Calculated properties

formula & symmetry & system & method & remark & result & experimental value \\
\hline
AgPt₂Se₄ & P2/m & - & the study of doping limits (r2SCAN, against HSE06's band edges) & - & n-type doping limit below the conduction-band bottom -0.49 eV; p-type doping limit above the valence-band top 0.10 eV & - \\
Ta2Os5Ga2 & Cmcm & (191) surface & r²SCAN & - & surface energy 2.39 J/m2 & - \\
Pt2TlSi & Pmmn & - & PBEsol & - & formation energy -0.48 eV/atom & - \\
YSc₂O₄ & Cmcm & - & r²SCAN & - & shear modulus 102 GPa; Young's modulus 257 GPa & - \\
MgF₂ & P-31m & - & HSEsol & - & formation energy -3.68 eV/atom & MgF2 (P42/mnm): formation enthalpy = -268.4 kcal/mol (single crystal, 298.15 K, reaction calorimetry) \\
Fe₄Si & R-3m & - & r²SCAN & - & formation energy -0.19 eV/atom & - \\
ordered Mg₀.₇₅Zn₀.₂₅O & Pm-3m & (2 1 0)-oriented surface & r²SCAN & - & surface energy 1.68 J/m2 & - \\
Co3Sn6RuTe6 & R-3 & - & r²SCAN & - & density 7.47 g/cm³; energy above competing phases 24 meV/atom; cohesive energy 3.56 eV/atom; states at Fermi level 0.41 per eV per atom & - \\
K₂MoO₄ & Fd-3m & - & r²SCAN & - & shear modulus 22 GPa; Young's modulus 57 GPa & - \\
CdZn₂Be₂S₅ & P2₁ & P-on-S substitution & the study of a defect (r2SCAN+rVV10, against HSE06's band edges, with one trapped carrier's self-interaction removed) & - & defect's formation energy in mid-gap, under the growth that favours it 0.73 eV & - \\
Na15Sc7Ir8O30 & C2/m & (110) surface & r²SCAN & - & surface energy 1.35 J/m2 & - \\
Pr₂Co₂Al & C2/c & - & r²SCAN & - & volume 20.7 Å³/atom & volume = 20.27 Å³/atom (diffraction) \\
Sr2LaSc4Sb4S3 & I4/mmm & - & r²SCAN & - & volume 26.0 Å³/atom & - \\
T2-MgAl₂C₂ & - & Be-on-Al substitution & the study of a defect (r2SCAN, against HSE06's band edges) & - & defect's formation energy in mid-gap, under the growth that favours it 0.48 eV & - \\
YWN₃ & Pna2₁ & - & HSE06 & - & scattering efficiency of the strongest Raman line above 50 cm⁻¹ in HSE06 5291.6 10⁻⁹ per cm and steradian; scattering efficiency of all the Raman lines above 50 cm⁻¹, longitudinal ones aside, in HSE06 37421.7 10⁻⁹ per cm and steradian; share of the strongest Raman line in the spectrum's area, in HSE06 14 % & - \\
cubic antiperovskite Ni₃ZnN & - & (1 0 0)-oriented surface, slab: large & BEEF-vdW, on RPBE's structures & - & adsorption energy of H by BEEF-vdW -0.30 eV & - \\
LiCoV4O8 & R3m & - & r²SCAN & - & density 4.64 g/cm³; energy above competing phases 49 meV/atom; cohesive energy 5.81 eV/atom; states at Fermi level 0.09 per eV per atom & - \\
La₅Ni₂Si₃ & P6₃/m & - & r²SCAN & - & volume 24.8 Å³/atom & - \\
Ti5TaPd8 & Pmmm & - & r²SCAN & - & volume 15.5 Å³/atom & - \\
wurtzite CdSe & P63mc & (10-10) surface & r2SCAN+rVV10 & - & surface energy 0.43 J/m2 & - \\
NiTiF₈ & Pmmn & - & r2SCAN+rVV10 & - & formation energy -2.63 eV/atom & - \\
Y5W6O26 & P-1 & - & r2SCAN+U & the magnetic order is undecided & net magnetic moment 0.03 μB/atom & - \\
GdSn₃V₇WO₂₈ & P1 & - & HSE06 & - & calculated band gap 4.13 eV & - \\
Ag8Mn7TeF48 & P1 & - & r2SCAN+U & - & density 4.51 g/cm³; energy above competing phases 12 meV/atom; states at Fermi level 0.25 per eV per atom & - \\
Ca₁₅Sc(BO₃)(SeO₃)₁₅ & P1 & - & r2SCANh & - & volume 13.8 Å³/atom & - \\
Zr₉N₁₁ & P2/m & compare: mixture & LDA & - & volume in LDA 13.53 Å³ per atom; formation energy in LDA -1.865 eV per atom & - \\
Ti8Mo8C16H & P-6m2 & no spin & r²SCAN & - & volume 9.8 Å³/atom & - \\
Zn₂P₂S₆ & C2/m & - & r2SCAN+rVV10 & - & density 3.24 g/cm³; energy above competing phases -2 meV/atom; cohesive energy 3.41 eV/atom & density = 3.18 g/cm³ (monoclinic) \\
Y2Ru3Si & R-3m & - & PBEsol & - & shear modulus 44 GPa; Young's modulus 122 GPa & - \\
La₅RhTe₄ & P4/nmm & - & r2SCAN+rVV10, harmonic & - & lowest optical phonon at Γ (negative if imaginary) by r2SCAN 16 cm⁻¹; highest phonon at Γ without the LO shift by r2SCAN 154 cm⁻¹; lowest phonon among the waves that double the cell (negative if imaginary) by r2SCAN -32 cm⁻¹; most imaginary phonon (negative, or 0 if there is none) by r2SCAN -32 cm⁻¹; top of the phonon spectrum by r2SCAN 154 cm⁻¹ & - \\
MgGa2S4 & Pnma & - & HSE06 & - & calculated band gap 2.93 eV & - \\
Ti₄CuGa₇Al₄ & Immm & (1 1 2)-oriented surface & r²SCAN & - & surface energy 1.38 J/m2 & - \\